Compound, Symmetry, Case, Functional, Remark, Calculated band gap [eV], experimental value
SnSiS4, "P-4m2, #115", -, GW (G0W0@PBE), -, 2.5, -
cubic antiperovskite Ca3NP, -, -, GW (G0W0@PBE), -, 1.8, -
potassium niobate (KNbO3), "Pm-3m, #221", +2% biaxial strain in the (001) plane, HSE06@PBE, -, 3.3, -
ZrTiCl8, P2, on the lattice of HfZrCl8, PBE0, -, 4.5, -
SrTiO2Se, Pmm2, at 2.5 GPa, GLLB-SC, -, 2.3, -
GaTi3, "P4/mmm, #123", -, r2SCAN meta-GGA, -, 0.0, -
Sn2In2CuAg3, "Pm, #6", +2.4% biaxial strain in the (100) plane, DFT (PBE), -, 0.0, -
AlInSb2, "R3m, #160", -3% uniaxial strain along [0001], HSE06@PBE, -, 0.8, -
CuZrSi2, "P4/nmm, #129", -, revPBE, -, 0.0, -
manganese(II) iodide (MnI2), "C2/m, #12", -0.8% uniaxial strain along [010], rev-vdW-DF2, -, 1.0, "MnI2 (P-3m1): band gap 4.4 eV (film, 1 layer, scanning tunnelling microscopy and spectroscopy)"
CuAlSSe, R3m, -, HSE06 hybrid DFT, "doubtful: the step to a band edge, which was taken from another method's bands, may not hold here", 1.3, -
potassium chloride (KCl), -, -, HSE06@PBE, -, 6.5, "band gap 8.7 eV (single crystal, direct)"